Formula; Symmetry; Case; experimental value; Functional; Remark; Result
YNbO4 (yttrium orthoniobate); P2/c; -; YNbO4 (C2/c): optical gap = 4.4 eV (at an unstated temperature, from Tauc plots of transmittance, on a single crystal); PBE; -; "calculated widest gap near the Fermi level 3.421 eV; calculated gap between filled and empty levels 3.421 eV"
Mn3MgLi2O8; R-3m; neutral Mg on the Mn site, 56 atoms per supercell; -; PBE0; -; "calculated widest gap near the Fermi level 2.656 eV; calculated gap between filled and empty levels 1.377 eV; net spin moment of the cell 31 μB; largest spin moment on one atom 2.686 μB"
RbBr; Immm; under +3% of biaxial strain in the (110) plane; unstrained RbBr (rocksalt, Fm-3m): band gap = 7.4 eV; HSEsol; -; "calculated widest gap near the Fermi level 5.102 eV; calculated gap between filled and empty levels 5.102 eV"
ordered Zr0.5Ti0.5O2; P21; Bi incorporated on the Ti sublattice, 1-in-4 replacement; undoped Zr0.5Ti0.5O2 (alloy, Pbcn): band gap = 3.65 eV (diffuse reflectance at room temperature); PBE; -; "calculated widest gap near the Fermi level 1.880 eV; calculated gap between filled and empty levels 0.000 eV"
Ga2AlAs2Sb; Pmn21; P substituting for Sb, 1 in 4; -; HSE06@PBE; -; "calculated widest gap near the Fermi level 1.180 eV; calculated gap between filled and empty levels 1.180 eV"
Ti3Si3N8; P-6; -; -; HSE06; -; "calculated widest gap near the Fermi level 3.046 eV; calculated gap between filled and empty levels 3.046 eV"
ordered Hf0.5Zr0.5Se2; P-3m1; -; -; r²SCAN+rVV10; -; "calculated widest gap near the Fermi level 0.392 eV; calculated gap between filled and empty levels 0.392 eV"
cubic boron monophosphide; -; neutral missing P atom, 32 atoms per supercell; undoped BP (F-43m): band gap = 2.0 eV (300 K); LAK; doubtful; calculated widest gap near the Fermi level 0.899 eV
Al5ScN6; R3; neutral missing N atom (site 2 of 4), 24 atoms per supercell; -; PBE; -; "calculated widest gap near the Fermi level 1.373 eV; calculated gap between filled and empty levels 0.000 eV"
InGaZnO4 (indium gallium zinc oxide); R3m; -; InGaZnO4 (R-3m): band gap = 3.5 eV (single crystal); HSE06; -; "calculated widest gap near the Fermi level 2.764 eV; calculated gap between filled and empty levels 2.764 eV"
ordered GaTe0.25Se0.75; P3m1; neutral H at an interstitial site, 32 atoms per supercell; -; r2SCAN; doubtful; calculated widest gap near the Fermi level 0.394 eV
2H-MoSe2; P63/mmc; neutral Mo-on-Se antisite, 24-atom cell; undoped MoSe2 (layer-type, P63/mmc): band gap = 1.1 eV; PBE0; doubtful; "calculated widest gap near the Fermi level 1.708 eV; calculated gap between filled and empty levels 1.708 eV"
In2SeS; P-3m1; neutral S-on-In antisite (next to 1 In and 3 S), 32-atom cell; -; revPBE+D3(BJ); -; "calculated widest gap near the Fermi level 0.627 eV; calculated gap between filled and empty levels 0.000 eV"
β-GaAlO3; -; -; GaAlO3 (alloy, R-3c): band gap = 6.45 eV (film, XPS energy-loss onset); r²SCAN+D4; -; "calculated widest gap near the Fermi level 4.253 eV; calculated gap between filled and empty levels 4.253 eV"
defect chalcopyrite zinc indium selenide; -; Sn incorporated on the In sublattice (site 2 of 2), -1% biaxial strain in the (001) plane, 1/10 doping; undoped ZnIn2Se4 (defect chalcopyrite, I-4): band gap = 1.82 eV (298 K); HSE06; -; "calculated widest gap near the Fermi level 1.129 eV; calculated gap between filled and empty levels 0.096 eV; largest spin moment on one atom 0.120 μB"
CoMnF4; Cmm2; -; -; HSEsol; doubtful; calculated widest gap near the Fermi level 4.713 eV